Calculated properties

rubidium osmium fluoride (RbOsF6) (R-3), with the lattice vectors of KOsF6 / DFT-PBEsol / total magnetic moment per atom: 0.38 μB per atom
Ir-Cu-Pt compound Ir2Cu2Pt (C2/m) / HSE03 / volume per atom: 13.6 Å³/atom
Mg-Sc-Pd compound MgSc2Pd3 (P4/mmm), external pressure of 5 GPa / DFT-PBEsol (remark: without LO-TO splitting) / maximum zone-center phonon frequency (no LO-TO splitting): 307 cm-1
SiCl4 (I-43m) / PBE0-1/3 / theoretical band-gap energy: 8.70 eV
barium silver phosphide (BaAgP) (Cmcm) / MACE-MPA-0 (machine-learned potential) / volume per atom: 26.3 Å³/atom; vs measured: BaAgP (P63/mmc): volume = 25.76 Å³/atom (diffraction)
ScSnTe (P4/nmm), -0.5% biaxial strain in the (001) plane / hybrid DFT (HSE06) / lowest zone-center optical phonon frequency (negative if imaginary): -33.02 cm-1
Lu2S3 (Pnma) / HSE06+D3(BJ) / theoretical band-gap energy: 1.31 eV; vs measured: Lu2S3 (R-3c): band gap = 3.44 eV (295 K, optical absorption edge)
WRh2 (Cmcm) / DFT-PBEsol / v_L (polycrystal): 5.870 km s⁻¹ / speed of sound (shear waves, polycrystal): 3.199 km s⁻¹ / elastic Debye temperature θ_D: 439.8 K